Calculated properties

compound	space group	case	functional	remark	result	expt.
rock-salt SnTe	Fm-3m	-	DFT (r2SCAN)	-	V/N 32.4 Å3/atom	volume 31.45 Å³/atom (diffraction)
tetragonal Sc4Hf2TlIn	No. 123	(1,1) superlattice	DFT (PBEsol)	-	density of states N(E) averaged over approximately E_F ± 0.4 eV 0.987 states/eV per atom; Hill-averaged shear modulus G_H 45.48 GPa; E_Hill 114.7 GPa; elastic stiffness coefficient c11 139.6 GPa; elastic stiffness coefficient c12 31.98 GPa; elastic stiffness coefficient c13 69.45 GPa	-
tetragonal ordered Ta0.5Nb0.5Co4Cu	No. 115	(1,1) superlattice	OFR2	-	density of states N(E) averaged over approximately E_F ± 0.4 eV 1.144 states/eV per atom; spin polarisation in the vicinity of the Fermi level -46.96 %; largest local magnetic moment (spin contribution) 1.098 μB	-
LaWN2	P4/mmm	-	HISS	-	V/N 14.2 Å3/atom	-
cubic BaTaO3	No. 221	-	BEEF-vdW	-	density of states N(E) averaged over approximately E_F ± 0.4 eV 0.253 states/eV per atom	-
IrGe	P63/mmc	-	hybrid DFT (HSE06)	doubtful: it includes the strain energy of another functional's geometry	E_f -0.38 eV atom⁻¹	IrGe (Pnma): formation enthalpy -66.2 kJ/mol (by direct synthesis calorimetry)
tetragonal RhAuCd2In2	No. 99	(1,1) superlattice	PET-MAD-S 1.6 (machine-learned potential)	-	Hill-averaged shear modulus G_H 11.18 GPa; E_Hill 31.97 GPa; ω_max(Γ) of the simulation cell 185.7 cm-1; Poisson's ratio (Voigt–Reuss–Hill average) 0.429; polycrystalline longitudinal elastic wave velocity v_l 3.121 km/s; S-wave velocity of the polycrystalline material 1.097 km/s	-
NiAs-type AlAs	No. 194	-	PET-OMAD-S (machine-learned potential)	-	B_0 83 GPa	bulk modulus 73 GPa (NiAs type, high-pressure phase, extrapolated to zero pressure, EDXD)
Nb2CoIrNi8	Pmn21	2 + 2 superlattice	PET-OMat-S (machine-learned potential)	-	Hill-averaged shear modulus G_H 108.9 GPa; E_Hill 280.6 GPa; Poisson's ratio (Voigt–Reuss–Hill average) 0.288; polycrystalline longitudinal elastic wave velocity v_l 5.958 km/s; S-wave velocity of the polycrystalline material 3.249 km/s; θ_D from the mean sound velocity 469.2 K	-
tetragonal FeIr2Co	No. 123	-	HISS	-	density of states N(E) averaged over approximately E_F ± 0.4 eV 0.534 states/eV per atom; spin polarisation in the vicinity of the Fermi level 0.04 %; largest local magnetic moment (spin contribution) 3.530 μB	-
cubic LiMgYAg	No. 216	(1,1) superlattice	PET-OMAD-S (machine-learned potential)	-	V/N 21.3 Å3/atom	-
orthorhombic LiIr2Sn2	No. 59	-	MACE-MPA-0 (machine-learned potential)	-	E_f -0.26 eV atom⁻¹	-
trigonal Sc4CuAuZnAl	No. 156	(3,3) superlattice	MACE-MPA-0 (machine-learned potential)	-	V/N 18.9 Å3/atom	-
TaNbAsP	Pm	2 + 2 superlattice	DFT (r2SCAN)	-	V/N 16.7 Å3/atom	-
orthorhombic NiGe	Pnma	-	MACE-MPA-0 (machine-learned potential)	-	E_f -0.31 eV atom⁻¹	-
SiS2	-	sheet, two layers, parallel, S over S	r²SCAN+D3(BJ)	-	electron affinity (EA) 5.03 eV	-